Simulation summary

3R-MoS2 in R3m, sheet, 2 layers / HSE06@PBE (remark: doubtful) / ionization potential 5.61 eV [experiment: MoS2 (2H monolayer, P63/mmc): ionisation energy 6.02 eV (monolayer, UPS)]
Sb2Se3 in Pnma, no. 62, two-dimensional crystal, number of layers: 2 / PBE+D3(BJ) / mean distance to the nearest neighbour 2.676 Å / height between the outermost atoms 11.22 Å / mean spacing of the layers 5.962 Å